Q: What does HSE give for Sn5PbC4Ge2 [P1]?
A: The calculated VBM–CBM gap is 0.0 eV.

Q: What does HSE give for VP4 [C2/c] (-2.4% equibiaxial strain in (100))?
A: The calculated VBM–CBM gap is 0.0 eV.

Q: What does r2SCANh give for Na2YAgIBr5 [P1]?
A: The calculated VBM–CBM gap is 4.5 eV.

Q: What does HSE give for Mg3ZnSe4 [Amm2] (-1% equibiaxial strain in (010))?
A: The calculated VBM–CBM gap is 3.2 eV.

Q: What does HSE give for CaMo2O4 [I41/amd] (under uniaxial strain of +3.6% in the [100] direction)?
A: The calculated VBM–CBM gap is 2.0 eV.

Task: estimate the HSE06+D3 result for Ga4Te3Se [P3m1] (shear strain of +0.75% between the [0001] and [11-20] directions).
Answer: calculated VBM–CBM gap 1.1 eV

Task: estimate the HSE result for Sr2PtO4 [Cmmm].
Answer: calculated VBM–CBM gap 2.6 eV

Task: estimate the AK13 result for Ga7NAs6 [R3] (lattice parameters set to Al7NAs6 values).
Answer: calculated VBM–CBM gap 1.1 eV

Q: What does HSE give for V2MnIr3 [P4/mmm]?
A: The calculated VBM–CBM gap is 0.0 eV.

Task: estimate the r²SCAN result for Ge3Si5 [I-42m].
Answer: calculated VBM–CBM gap 0.7 eV

Q: What does DFT-LDA give for YP5 [P21/m] (+1.6% uniaxial strain along [010]) (remark: doubtful: the gap is so narrow that the bands may be crossed or inverted)?
A: The calculated VBM–CBM gap is 0.1 eV.

Q: What does HSE give for HgMg3Se3Te [P3m1] (-1.2% biaxial strain in the (11-20) plane)?
A: The calculated VBM–CBM gap is 1.3 eV.

Task: estimate the WC result for BaAg2S2 [I4/mmm].
Answer: calculated VBM–CBM gap 0.8 eV

Task: estimate the HSE12s result for SiP [R3m].
Answer: calculated VBM–CBM gap 0.8 eV
As measured, SiP (Cmc21) has a band gap of 1.71 eV.

Task: estimate the evGW0@r2SCAN result for CaMg2PAs [P3m1].
Answer: calculated VBM–CBM gap 2.5 eV

Q: What does HSE give for Ti4PdAg3 [P4/mmm] (lattice parameters set to Sc4PdAg3 values)?
A: The calculated VBM–CBM gap is 0.0 eV.